1. Nb6Co7 μ phase, uniaxial strain ε = -1% along [0001]: DFT (PBEsol) magnetization M 0.1 μB/atom
2. MnFe2Al (space group P4/mmm, #123): DFT (r2SCAN) magnetization M 2.0 μB/atom [experiment: MnFe2Al (Fm-3m): saturation moment per atom 0.295 μB (spontaneous magnetisation)]
3. WIrCoCu (space group F-43m, #216), at 6 GPa: DFT (PBEsol) magnetization M 0.3 μB/atom
4. La3TiAl2O9 (space group P-3m1, #164), ε_biax = +3% in the (11-20) plane, all other strains zero: DFT (PBEsol) magnetization M 0.1 μB/atom
5. Ca2MnO3 (space group Immm, #71): DD-r2SCANH magnetization M 0.0 μB/atom
6. Fe3Co2Ni5 (space group P3m1): DFT (r2SCAN) magnetization M 1.5 μB/atom
7. WCoPt2 (space group I4/mmm, #139), antiferromagnetic order between adjacent (101) planes: DFT (r2SCAN) magnetization M 0.0 μB/atom
8. TiCoPtAl (space group F-43m, #216), uniaxial strain ε = +1.2% along [001]: r2SCAN+rVV10 magnetization M 0.5 μB/atom